orthorhombic InAlS2Se (Cmc21, orthorhombic), +3% biaxial strain in the (010) plane by LDA => reciprocal of the direction-averaged inverse hole effective mass 0.849 m₀
orthorhombic Y2Cu2Al (Cmmm, orthorhombic) by r2SCAN => DOS near E_F (about ±0.2 eV) 0.622 states/eV per atom
rhombohedral Al5N3PAs (R3m, rhombohedral), at 15 GPa by PET-MAD-S 1.6 (machine-learned potential) => atomic volume 12.4 Å³ per atom
cubic Xe (Fm-3m, cubic) by LDA => median ħω of optical transitions 9.575 eV, energy relative to the body-centred cubic (bcc) structure -12.08 meV/atom
tetragonal Fe2Pd9Bi (I4/mmm, tetragonal) by r2SCAN (remark: not the ground state) => DOS near E_F (about ±0.4 eV) 0.636 states/eV per atom, spin polarization around the Fermi energy -41.06 %, largest on-site spin moment 3.638 Bohr magnetons
triclinic C10H18Br2N4S2Sn (P-1, triclinic) by rVV10 (remark: doubtful: the cell isn't fully relaxed) => atomic volume 11.3 Å³ per atom; vs measured: volume = 11.75 Å³/atom (293 K, diffraction)
HfZr3STe7 (P3m1), at 1.5 GPa by HSE06+D3(BJ) => calculated energy band gap 0.00 eV
rhombohedral Ti3Ni4 (R-3, rhombohedral), at 3 GPa by PBEsol => atomic volume 12.4 Å³ per atom; vs measured: Ti3Ni4 (R-3) at ambient pressure: volume = 13.23 Å³/atom (diffraction)
LaCaPS (R-3m) by PBEsol => atomic volume 26.3 Å³ per atom
triclinic Na3Cu3As2Se2S6 (P1, triclinic), on the lattice of Na3Cu3P2Se2S6 by HLE16 (remark: doubtful) => electron effective mass 0.80 m₀
tetragonal CdPt5Pd2 (I4/mmm, tetragonal), +3.6% shear strain between [001] and [100] by LDA => calculated energy band gap 0.00 eV
rhombohedral RbUF6 (R-3, rhombohedral) by HSE06 => elastic stiffness c44 3.73 GPa, largest on-site spin moment 0.855 Bohr magnetons, ν (Hill average) 0.242, aggregate compressional wave velocity V_P 1.869 km s⁻¹, polycrystalline shear wave velocity 1.091 km s⁻¹, θ_D from elastic constants 134.7 K
tetragonal InAgSe2 (P-421m, tetragonal) by PET-OMat-S+D3(BJ) (machine-learned potential) => elastic stiffness c44 11.37 GPa, ν (Hill average) 0.365, aggregate compressional wave velocity V_P 3.264 km s⁻¹, polycrystalline shear wave velocity 1.503 km s⁻¹, θ_D from elastic constants 176.8 K; vs measured: InAgSe2 (chalcopyrite, I-42d): Debye temperature = 138 K (single crystal); InAgSe2 (tetragonal chalcopyrite, I-42d): longitudinal speed of sound = 3.296 km/s (ceramic, ultrasonic resonance interference), transverse speed of sound = 1.515 km/s (ceramic, ultrasonic resonance interference)
FeO2Br (C2/m) by HSE06 => largest on-site spin moment 4.200 Bohr magnetons
rhombohedral W3VCrN5 (R3m, rhombohedral) by MS0 (remark: not the ground state) => DOS near E_F (about ±0.2 eV) 0.341 states/eV per atom, spin polarization around the Fermi energy 14.21 %, largest on-site spin moment 2.731 Bohr magnetons
monoclinic C2H5N3O3 (Cc, monoclinic) by evGW0@r2SCAN => calculated E_g (direct) 6.846 eV
trigonal Ta2Sn3S6Se4 (P3m1, trigonal), at 1.5 GPa by r2SCAN+rVV10 => calculated energy band gap 0.00 eV
trigonal La6Co2Mn (P-31m, trigonal) by r2SCAN (remark: doubtful) => DOS near E_F (about ±0.2 eV) 0.872 states/eV per atom
hexagonal KSnSb (P63mc, hexagonal) by rSCAN => reciprocal of the direction-averaged inverse hole effective mass 0.285 m₀
Cs2Na2HfS4 (C222) by r2SCANh => calculated energy band gap 4.11 eV
orthorhombic Ga6AlP3As4 (Imm2, orthorhombic) by PET-MAD-S 1.6 (machine-learned potential) => formation enthalpy -0.49 eV atom⁻¹
triclinic C18H12N2Se2 (P-1, triclinic) by rVV10 => minimum optical phonon frequency ω_min at the Γ point (imaginary modes negative) 40.73 cm⁻¹
trigonal Pd2Zn3 (P-3m1, trigonal), +1% biaxial strain in the (0001) plane by LDA => DOS near E_F (about ±0.2 eV) 0.367 states/eV per atom, elastic strain energy 2.078 meV/atom, mean in-plane stress (negative in compression) 2.327 GPa
monoclinic KLiTeBr4Cl2 (C2, monoclinic) by HSE06 => calculated E_g (direct) 3.401 eV
Pt2PbGa2 (P63/mmc) by r2SCAN+rVV10 => DOS near E_F (about ±0.2 eV) 0.323 states/eV per atom
Sr2CaNP (Imma) by TASK => electron effective mass 0.40 m₀
orthorhombic ordered MgSe0.125Te0.875 (Pmm2, orthorhombic) by LDA (remark: doubtful: it includes the strain energy of another functional's geometry) => formation enthalpy -0.88 eV atom⁻¹
tetragonal Nb3P2 (P4/mbm, tetragonal) by PET-MAD-S 1.6 (machine-learned potential) => formation enthalpy -0.87 eV atom⁻¹
ilmenite CdSnO3, -2.4% uniaxial strain along [1-100] by evGW@r2SCAN => calculated E_g (direct) 3.135 eV; vs measured: unstrained CdSnO3 (ilmenite, R-3): band gap = 3.07 eV
C3H9Br2IS (C2/c) by r2SCAN (remark: doubtful) => electron effective mass 4.60 m₀
MgSn2O3 (C2/m), -3% biaxial strain in the (001) plane, other dimensions held by r2SCAN+D3(BJ) => calculated energy band gap 1.65 eV
monoclinic CoAu2Sn4 (C2/m, monoclinic) by PBEsol => formation enthalpy -0.18 eV atom⁻¹